Computed values

Mg6Al2N (Fm-3m) (on the lattice of Mg6Ga2N) was studied in SCAN+rVV10, where its density of states within about 0.2 eV of the Fermi level equals 0.421 states/eV per atom.
Within HSE06, PtCoSe4 (#10) (+3% uniaxial strain along [010], other dimensions held) is found to have a density of states within about 0.2 eV of the Fermi level of 0.233 states/eV per atom.
Within r²SCAN, gamma-molybdenum monocarbide (#187) (+1% biaxial strain in the (0001) plane) is found to have a density of states within about 0.2 eV of the Fermi level of 0.203 states/eV per atom, a mean Fermi velocity of 5.764 10⁵ m/s, an energy relative to the unstrained cell of 4.971 meV/atom and a mean in-plane stress, positive in tension of 7.563 GPa.
Within PBEsol, NiCuNbMg (#216) is found to have a density of states within about 0.2 eV of the Fermi level of 0.462 states/eV per atom, a mean Fermi velocity of 2.766 10⁵ m/s, a shear modulus (Hill average) of 59.64 GPa, a Young's modulus (Hill average) of 157.8 GPa, an elastic constant C11 of 198.7 GPa and an elastic constant C12 of 123.0 GPa.
Within LDA, GaZr2C (#160) is found to have a density of states within about 0.2 eV of the Fermi level of 0.392 states/eV per atom and a mean Fermi velocity of 4.441 10⁵ m/s.
mercury monoxide (#160) (on the lattice of CdO) was studied in rVV10, where its density of states within about 0.2 eV of the Fermi level equals 0.110 states/eV per atom.
Within r²SCAN, HgZr2ScN (#123) is found to have a density of states within about 0.2 eV of the Fermi level of 0.554 states/eV per atom.
Within HSE12s+SOC, Pb3Se4 (#12) is found to have a density of states within about 0.2 eV of the Fermi level of 0.417 states/eV per atom.
MoNbTiN3 (#8) was studied in r²SCAN, where its density of states within about 0.2 eV of the Fermi level equals 0.150 states/eV per atom.
SnZnSe (#156) (on the lattice of HgSnSe) was studied in HISS, where its density of states within about 0.2 eV of the Fermi level equals 0.098 states/eV per atom.
Within LDA, Y4TiAl5 (P4/mmm) is found to have a density of states within about 0.2 eV of the Fermi level of 0.529 states/eV per atom, a spin polarisation near the Fermi level of -12.01 % and a largest spin moment on one atom of 0.700 μB.
HgLiNaF6 (#149) was studied in M11-L, where its density of states within about 0.2 eV of the Fermi level equals 1.115 states/eV per atom.
As measured, Ni0.5Pt0.5 (alloy, Fm-3m) has an ordered moment of 0.28 μB (for Ni, magnetic diffuse neutron scattering). Within optB86b-vdW, NiPt (#166) is found to have a density of states within about 0.2 eV of the Fermi level of 1.499 states/eV per atom, a mean Fermi velocity of 3.265 10⁵ m/s, a spin polarisation near the Fermi level of -62.85 % and a largest spin moment on one atom of 0.756 μB.
Within HSE06, Fe7Al2 (P-3m1) is found to have a density of states within about 0.2 eV of the Fermi level of 0.318 states/eV per atom, a spin polarisation near the Fermi level of -20.93 % and a largest spin moment on one atom of 3.040 μB.
SnGa (#12) was studied in PBEsol, where its density of states within about 0.2 eV of the Fermi level equals 0.465 states/eV per atom.
Within r²SCAN, Ca2AlSi3 (Imm2) is found to have a density of states within about 0.2 eV of the Fermi level of 0.288 states/eV per atom, a Drude plasma energy (mean over directions) of 4.185 eV and a resistivity times mean free path, ρλ (mean over directions) of 20.16 10⁻¹⁶ Ω m².
Ga3InNAs3 (#6) (+3% biaxial strain in the (010) plane) was studied in LDA, where its density of states within about 0.2 eV of the Fermi level equals 0.091 states/eV per atom, its energy relative to the unstrained cell equals 18.84 meV/atom and its mean in-plane stress, positive in tension equals 4.725 GPa.
C3Ge3Si2 (#25) was studied in PBEsol, where its density of states within about 0.2 eV of the Fermi level equals 0.163 states/eV per atom.
Within r²SCAN, Rh2Zr (#227) is found to have a density of states within about 0.2 eV of the Fermi level of 0.989 states/eV per atom.
Within r²SCAN-L, AlLu3C (#221) (on the lattice of Y3AlC) is found to have a density of states within about 0.2 eV of the Fermi level of 0.135 states/eV per atom.
Within LDA, FeCr2 (#63) is found to have a density of states within about 0.2 eV of the Fermi level of 1.360 states/eV per atom, a spin polarisation near the Fermi level of 34.34 % and a largest spin moment on one atom of 1.257 μB.
ordered Ta0.5Nb2.5Ru (#139) was studied in HSE06, where its density of states within about 0.2 eV of the Fermi level equals 0.424 states/eV per atom.
Within rMS-RPBEl, GaAu2Y3 (#123) (+0.75% uniaxial strain along [100]) is found to have a density of states within about 0.2 eV of the Fermi level of 0.549 states/eV per atom, an energy relative to the unstrained cell of 0.341 meV/atom and a uniaxial stress, positive in tension of 0.509 GPa.
Within LDA (VWN), AlPtRhHf (#119) is found to have a density of states within about 0.2 eV of the Fermi level of 0.209 states/eV per atom and a mean Fermi velocity of 3.760 10⁵ m/s.
NiZrTi2 (#123) was studied in vdW-DF-cx, where its density of states within about 0.2 eV of the Fermi level equals 0.925 states/eV per atom and its mean Fermi velocity equals 2.852 10⁵ m/s.
rutile iridium(IV) oxide (+3.38% shear strain between [100] and [001]) was studied in PBEsol, where its density of states within about 0.2 eV of the Fermi level equals 0.477 states/eV per atom, its energy relative to the unstrained cell equals 4.203 meV/atom and its shear stress equals 3.795 GPa.
Hg2MgS3 (#71) was studied in r²SCAN, where its density of states within about 0.2 eV of the Fermi level equals 0.225 states/eV per atom.
Y2ScZn (P4mm) was studied in LDA, where its density of states within about 0.2 eV of the Fermi level equals 1.195 states/eV per atom and its mean Fermi velocity equals 2.270 10⁵ m/s.
NbCo2Si2 (#139) was studied in LDA, where its density of states within about 0.2 eV of the Fermi level equals 0.492 states/eV per atom.
Within r²SCAN, Ti3Hf (Amm2) (on the lattice of Ti3Nb) is found to have a density of states within about 0.2 eV of the Fermi level of 1.095 states/eV per atom, a mean Fermi velocity of 2.717 10⁵ m/s, a Drude plasma energy (mean over directions) of 3.875 eV and a resistivity times mean free path, ρλ (mean over directions) of 10.79 10⁻¹⁶ Ω m².
CrHf4 (#87) was studied in HSEsol, where its density of states within about 0.2 eV of the Fermi level equals 0.672 states/eV per atom.
Within PBEsol, In2Rh (#225) is found to have a density of states within about 0.2 eV of the Fermi level of 0.514 states/eV per atom, a mean Fermi velocity of 8.478 10⁵ m/s, a shear modulus (Hill average) of 31.89 GPa, a Young's modulus (Hill average) of 87.15 GPa, an elastic constant C11 of 150.2 GPa and an elastic constant C12 of 87.76 GPa.